Computed values

## Bi3SbS6 (space group P21/m), neutral S vacancy
r2SCAN+rVV10 results
change in total supercell magnetisation on introducing a vacancy: 0.00 μB

## orthorhombic bismuth selenide (301) surface
r2SCAN+D4 results
specific surface energy: 0.29 J m⁻²

## BaAu2F8 (space group I-4)
r²SCAN results
net magnetization: 0.00 Bohr magnetons per atom

## silver zinc phosphate (AgZnPO4) (space group P6_3)
r²SCAN results
formation enthalpy: -1.77 eV per atom

## SrAl5 (11-22) surface (space group P6/mmm)
r2SCAN+rVV10 results
specific surface energy: 0.99 J m⁻²

## Cu2Mo3Se4 (space group P-1), (100) surface
r²SCAN results
workfunction: 5.09 eV

## Hf4CuN2 (130) surface (space group Cmcm)
r²SCAN results
specific surface energy: 1.90 J m⁻²

## CsBa2Nb3O10 (space group P4/mmm)
r²SCAN results
shear modulus: 51 GPa
elastic modulus (E): 129 GPa

## Cs2Li2TiO4 (space group P-1)
G0W0 with the Bethe-Salpeter equation (from r2SCAN) results
remark: estimated for the indirect exciton, with the direct one at 5.29 eV
theoretical optical bandgap at the G0W0/BSE level: 5.17 eV

## Rb2AgErCl6 (210) surface (space group Fm-3m)
r2SCAN+rVV10 results
specific surface energy: 0.32 J m⁻²

## Ta2NbRh3 (101) surface (space group Pmma)
r²SCAN results
remark: perhaps lowered by a distortion
specific surface energy: 2.55 J m⁻²

## BaGe6 (111) surface (space group Cmcm)
r²SCAN results
workfunction: 3.46 eV

## ZrNiGe2 (101) surface (space group P4/nmm)
r²SCAN results
workfunction: 4.81 eV

## Zn2Fe(PO4)2 (space group P-3)
r2SCAN+U results
remark: the magnetic order is undecided
site magnetic moment (max.): 3.54 μB
magnetization: 0.30 T
energy gain of the FM state over the most stable alternative spin configuration: 0.0 meV per magnetic atom

## Ti2SiC MAX phase
r²SCAN results
cell volume per atom: 12.9 Å³/atom

## Y5AuSe4 (space group I4/m)
r²SCAN results
bulk modulus B0: 75 GPa

## RbBa2Bi5 (space group Cmc21)
HSE results
theoretical direct band gap: 0.64 eV
theoretical band gap with SOC: 0.11 eV

## V2RuOs (211) surface (space group Fm-3m)
r²SCAN results
specific surface energy: 2.89 J m⁻²

## LaNiSb2 (space group P4/nmm)
r²SCAN results
average vacancy-set energy: 0.86 eV

## SrLaNiO4 (space group I4mm)
r²SCAN results
shear modulus: 81 GPa
elastic modulus (E): 205 GPa

## TiTcGa (space group I4mm)
r²SCAN results
density: 8.05 g/cc
decomposition energy ΔEd (compound minus competing phases): -70 meV per atom
E_coh per atom: 5.18 eV per atom

## MgGa2GeN4 (space group Pmn2_1), neutral Ga monovacancy, Ga-rich
r²SCAN results
ΔEf: 7.55 eV

## Ga24RuB7N32 (space group P1)
r²SCAN results
remark: the magnetic order is undecided
net magnetization: 0.02 Bohr magnetons per atom

## Hf4ZrN5 (space group R-3m)
r²SCAN results
bulk modulus B0: 268 GPa

## Y11Mg9Cu4 (space group Cmmm)
r²SCAN results
theoretical energy band gap: 0.00 eV

## uranium dodecaboride (UB12) (space group Fm-3m), compare: elements
RPBE results
Eg (RPBE): 0.00 eV
experiment: band gap = 0 eV (a metal, no gap)

## Ta5Rh (space group Cmmm), compare: structure
BEEF-vdW results
DFT formation energy E_form (BEEF-vdW): -0.199 eV per atom
BEEF-vdW ensemble standard deviation of the formation energy: 0.033 eV per atom
uncertainty in the energy above the trial's reported lower-energy polymorph: 25 meV per atom
percentage of ensemble members favoring it over the trial's reported lower-energy structure: 14 %

## WNiP2 (10-14) surface (space group P6_3/mmc)
r²SCAN results
remark: on (10−14), next to W
r2SCAN dissociative adsorption energy of H2S (adjacent fragments): -2.81 eV

## BiRhSe (space group P2_13)
HSE results
theoretical energy band gap: 0.70 eV

## stannite-type Cu2CdGeTe4
HSE results
theoretical energy band gap: 0.67 eV

## CaMg2As2 (space group P-3m1)
HSE06+D3 results
cell volume per atom: 22.1 Å³/atom
experiment: volume = 23.26 Å³/atom (diffraction)

## In5Bi2Te (111) surface (space group Cm)
RPBE results
specific surface energy: 0.17 J m⁻²